First-principles data

## Y6Nb3C8 in P-31m
DFT (r2SCAN) results
shear modulus of elasticity: 111 GPa
elastic modulus: 270 GPa

## orthorhombic rubidium lutetium titanium oxide (Rb2Lu2Ti3O10) in Pbca
DFT (r2SCAN) results
magnetization M: 0.00 μB/atom

## 2H-LiNbSe2 in P63/mmc
hybrid DFT (HSE06) results
calculated minimum direct band gap: 1.70 eV
calculated band gap in the presence of spin-orbit coupling: 1.00 eV

## Hf8Cd2Al2N5 in R3m
r²SCAN, for its lowest face results
surface energy γ: 0.85 J/m2
electron work function: 4.45 eV

## tetragonal osmium platinum silicide (OsPt3Si2) in P-4m2, (201) surface
DFT (r2SCAN) results
surface formation energy: 2.02 J/m2

## tetragonal sodium silver vanadium chloride (Na4Ag2VCl8) in I4/mmm
r²SCAN+rVV10 results
calculated density: 3.20 g/cm3
E_compound − E_competing phases: 19 meV/atom
cohesion energy: 3.42 eV per atom

## Zn11Mn6Fe6O32 in C2/m
r²SCAN+U results
compression modulus: 175 GPa

## HgZn3Te4 in P3m1
r²SCAN+rVV10 results
calculated density: 6.34 g/cm3
E_compound − E_competing phases: 22 meV/atom
cohesion energy: 2.39 eV per atom

## CeNi3 in Immm
DFT (r2SCAN) results
average volume per atom: 14.8 Å³/atom
experiment: CeNi3 (P63/mmc): volume = 14.67 Å³/atom (diffraction)

## tetragonal TaW2Mo5Ge4Si12 in P4/mmm
DFT (r2SCAN) results
shear modulus of elasticity: 181 GPa
elastic modulus: 421 GPa

## rhombohedral intermetallic ScHf2NbCo8 in R3m
DFT (r2SCAN) results
calculated density: 9.96 g/cm3
E_compound − E_competing phases: 43 meV/atom
cohesion energy: 5.29 eV per atom
density of states at the Fermi level: 0.70 per eV per atom

## rhombohedral yttrium germanide (Y5Ge4) in R3
DFT (r2SCAN) results
magnetization M: 0.00 μB/atom

## CoGa3O6 in P21/m
r²SCAN+U results
⟨γ⟩_Wulff: 0.91 J/m2
proportion of the equilibrium particle surface occupied by the dominant facet type: 46 %
flatness of the Wulff construction: 1.74
elongation of the equilibrium crystal shape: 1.16
particle sphericity from the Wulff construction: 0.79
5 nm particle formation energy: -1.818 eV per atom

## orthorhombic strontium calcium lutetium oxide (SrCa3Lu8O16) in Pmn21
DFT (r2SCAN) results
calculated density: 8.28 g/cm3
E_compound − E_competing phases: 27 meV/atom
cohesion energy: 6.79 eV per atom

## triclinic cerium bismuth hafnium oxide (CeBiHf10O24) in P1
DFT (r2SCAN) results
average volume per atom: 12.0 Å³/atom

## tetragonal strontium zirconium oxide (Sr3Zr2O7) in I4/mmm
DFT (r2SCAN) results
compression modulus: 140 GPa

## Be4GeAs4 in P-43m, (221) surface
DFT (r2SCAN) results
remark: perhaps lowered by a distortion
surface formation energy: 0.59 J/m2

## orthorhombic Be3SeS2 in Cmc21, H_i center
r²SCAN, against HSE06's band edges results
donor level below the CBM: 2.55 eV
acceptor level above the VBM: 1.23 eV
distance of the deepest charge transition level from the closer band edge: 1.23 eV
formation energy of interstitial H⁺ with the Fermi level at the valence band maximum: 1.50 eV

## CuMg23Cd7GaO32 in Cm, (110) surface
DFT (r2SCAN) results
surface formation energy: 1.25 J/m2

## tetragonal cesium palladium tin telluride (CsPd5SnTe2) in P4/mmm
r²SCAN+rVV10 results
calculated density: 8.36 g/cm3
E_compound − E_competing phases: -9 meV/atom
cohesion energy: 4.12 eV per atom
density of states at the Fermi level: 0.36 per eV per atom

## cubic indium aluminum oxide (In3Al5O12) in Ia-3d
hybrid DFT (HSE06) results
calculated minimum direct band gap: 4.32 eV
calculated band gap in the presence of spin-orbit coupling: 4.26 eV
calculated density: 5.40 g/cm3
E_compound − E_competing phases: 58 meV/atom

## (0001)-oriented rhombohedral Ti2CBi surface in R-3m
r²SCAN+rVV10 results
E_vac − EF: 4.92 eV

## orthorhombic Ba2Sr2Cu2MgScO5TeSeF in Pmma
HSE06+D3 results
magnetization M: 0.00 μB/atom

## (110)-oriented tetragonal La3BeCN2 surface in P4/mmm
DFT (r2SCAN) results
E_vac − EF: 1.95 eV